## Mg₅Co₉As₇ (space group #174)
DFT (PBEsol) results
energy of formation: -0.37 eV/atom

## ZrGeO₄ (zirconium orthogermanate) (space group #65)
HSE06@PBE results
calculated smallest direct gap: 3.230 eV

## ordered FeW₀.₅Mo₀.₅O₄ (space group #3), under biaxial strain of +0.8% in the (010) plane
PET-OMat-S (machine-learned potential) results
volume: 11.8 Å³/atom

## ordered Sn₀.₁₂₅Si₀.₈₇₅C (space group #156), under biaxial strain of -1.6% in the (0001) plane
DFT (r2SCAN) results
calculated band gap: 0.93 eV

## 1T-hafnium(IV) selenide, (0001)-plane biaxial strain: +3%, cell clamped out of plane
PBE+D3(BJ) results
mean electron mass: 0.53 m_e

## Bi₂VPO₈ (space group #82)
DFT (PBE) results
density: 6.876 g/cm³
mean distance to the nearest neighbour: 1.783 Å
lattice constant a: 5.063 Å
lattice constant c: 11.83 Å
mean distance from the P site to its 4 nearest neighbours: 1.569 Å

## YOs₂Si₂ (space group #139)
revTPSS results
volume: 16.4 Å³/atom

## HfZr₂O₆ (space group #164), P = 2 GPa
DFT (PBE) results
hole mass (harmonic mean over directions): 0.717 m_e

## monoclinic indium(II) selenide
PBE+D3 results
volume: 27.1 Å³/atom

## wurtzite GaP (space group P63mc), +0.75% biaxial strain in the (0001) plane
GW (G0W0 from PBE) results
calculated band gap: 1.99 eV
experiment: GaP (P63mc): band gap 2.19 eV (nanostructure, film, 10 K, photoluminescence excitation)

## ordered GeS₀.₅Se₀.₅ (space group #31), P = 1.5 GPa
rVV10 results
calculated band gap: 0.86 eV
experiment: GeS0.5Se0.5 (alloy, Pnma) at ambient pressure: band gap 1.28 eV (optical absorption)

## PbSiO₄ (space group #65)
hybrid DFT (HSE06) results
calculated band gap: 1.25 eV

## ordered Mg₀.₅Cd₀.₅CoO₂ (space group #6)
DFT (PBEsol) results
remark: not the ground state
net moment: 0.76 μB/atom

## Co2Ni2AlSi7 (space group Fmm2)
DFT (r2SCAN) results
energy of formation: -0.45 eV/atom

## Hf₆C₅N (space group #164)
vdW-DF-cx results
density of states within about 0.4 eV of the Fermi level: 0.150 states/eV per atom

## ordered Zr₀.₂₅Ti₀.₇₅Si₀.₅Ge₀.₅ (space group #6)
PET-OMat-S (machine-learned potential) results
bulk modulus: 133 GPa